{"formula": "YCu3Ga2", "sg": "P6_3/mmc", "case": "point defect V_Cu (q = 0) (7-fold site), cell size N_atoms = 36", "xc": "DFT-r2SCAN", "density of states within about 0.4 eV of the Fermi level [states/eV per atom]": 0.421}
{"formula": "Nb2Sn2S7Se", "sg": "P3m1", "case": "Ga substituting for Nb (next to 3 S and 3 Se), 1 in 6", "xc": "PBEsol+DMFT", "largest lasting moment of a d shell in the paramagnet [μB]": 0.287, "largest instantaneous moment of a d shell [μB]": 1.698}
{"formula": "Co5B2P", "sg": "Fmmm", "xc": "SOGGA", "net spin moment of the cell [μB]": 5.198, "largest spin moment on one atom [μB]": 0.396}
{"formula": "PbSbO2I", "sg": "P2_1/m", "xc": "DFT-r2SCAN", "mean electron effective mass [m_e]": 0.72}
{"formula": "CaPd4Ge2", "sg": "P42/mnm", "case": "(001) surface, 9.6 Å film", "xc": "DFT-HSE06", "remark": "doubtful: it includes the strain energy of another functional's geometry", "surface energy [J/m2]": 1.35}
{"formula": "ilmenite-type MgGeO3", "sg": "R-3", "case": "Hf substituting for Mg, 1 in 8", "xc": "DFT-HSE06", "calculated widest gap near the Fermi level [eV]": 3.217, "calculated gap between filled and empty levels [eV]": 2.507, "experiment": "undoped MgGeO3 (Pbca): optical gap 5.68 eV (polycrystal, 295 K, diffuse reflectance)"}
{"formula": "InGaAl3P5", "sg": "Imm2", "xc": "DFT-PBEsol", "remark": "doubtful", "mean electron effective mass [m_e]": 0.34}
{"formula": "ZrTa3Al2C2", "sg": "P3m1", "case": "(11-20) surface, thickness t = 7.8 Å", "xc": "DFT-HSE06", "remark": "doubtful: it includes the strain energy of another functional's geometry", "surface energy [J/m2]": 2.79}
{"formula": "Ge3SSeTe", "sg": "Cm", "case": "(010) surface, 4.0 Å film", "xc": "DFT (LDA)", "ionization energy [eV]": 5.09}
{"formula": "Ga3BN3P", "sg": "P3m1", "xc": "DFT-r2SCAN", "lattice constant a [Å]": 3.184, "lattice constant c [Å]": 10.55}
{"formula": "Ga5N3Se2S", "sg": "Pmm2", "xc": "DFT-r2SCAN", "mean distance from S to its 2 nearest neighbours [Å]": 2.242}
{"formula": "Sr2LaTaO6", "sg": "C2/m", "xc": "DFT-PBEsol", "volume [Å³/atom]": 15.0}
{"formula": "Cu7Zn2Ga2", "sg": "Imm2", "xc": "MS-B86bl", "density of states within about 0.4 eV of the Fermi level [states/eV per atom]": 0.270}
{"formula": "Zr3Au3Cu2", "sg": "P-62m", "case": "(10-10) surface, 5.9 Å film", "xc": "SOGGA", "work function [eV]": 3.85}
{"formula": "CuFeSe2 (copper iron selenide)", "sg": "P-42m", "case": "point defect Mg_Cu (6-fold site), substitution level 1/8", "xc": "DFT-r2SCAN", "lattice constant a [Å]": 5.546, "lattice constant c [Å]": 5.563, "mean distance from the doped site to its 6 nearest neighbours [Å]": 2.676, "change in volume per atom [%]": 2.684}
{"formula": "rock-salt scandium monosulfide", "sg": "Fm-3m", "case": "point defect O_S, substitution level 1/16", "xc": "DFT-r2SCAN", "density of states within about 0.4 eV of the Fermi level [states/eV per atom]": 0.540}